Simulation summary

CHGNet 0.3.0 (machine-learned potential) predicts that In2Ga2PSbAs2 (space group C2) has an average volume per atom of 27.0 A^3/atom. PBEsol gives Ag₂CuNi₃Sn₂ (space group Pm) (+0.5% biaxial strain in the (010) plane) an average volume per atom of 14.5 A^3/atom. PBE+D3(BJ) predicts that GaAlNSb (space group R3m) (at 2 GPa) has an average volume per atom of 17.3 A^3/atom. PET-OMat-S (machine-learned potential) gives InH2F (space group P4/mmm) (-0.75% uniaxial strain along [001]) an average volume per atom of 15.5 A^3/atom. SevenNet-0+D3(BJ) (machine-learned potential) predicts that Ce₃O₈Zr (space group P4/mmm) (started as P4/mmm) has an average volume per atom of 12.8 A^3/atom. PBEsol gives TiTaCo6 (space group P4/mmm) (-1.5% uniaxial strain along [100]) an average volume per atom of 11.3 A^3/atom. LDA predicts that ZrCo6Ge6 (space group P6/mmm) (-1.6% biaxial strain in the (11-20) plane) has an average volume per atom of 12.2 A^3/atom. Experimentally, unstrained ZrCo6Ge6 (P6/mmm) has a volume of 13.32 Å³/atom (diffraction). SevenNet-0 (machine-learned potential) predicts that Ge₃N₈Sn₃ (space group P-6) has an average volume per atom of 14.9 A^3/atom. PBEsol predicts that Ag₂Cu₇Ni₃ (space group P-4m2) has an average volume per atom of 11.9 A^3/atom. LAK gives Nb₂O₅ (space group Pmmn) an average volume per atom of 14.7 A^3/atom. When Nb2O5 (C2/c) is measured, the volume is 11.91 Å³/atom (diffraction). PBEsol+D3 gives CdS (space group P63/mmc) an average volume per atom of 19.7 A^3/atom. As measured, CdS (F-43m) has a volume of 24.81 Å³/atom (diffraction). rigid-ion Morse (force field) predicts that O₄TiZr (space group P2/c) (-2.4% biaxial strain in the (001) plane) has an average volume per atom of 12.7 A^3/atom.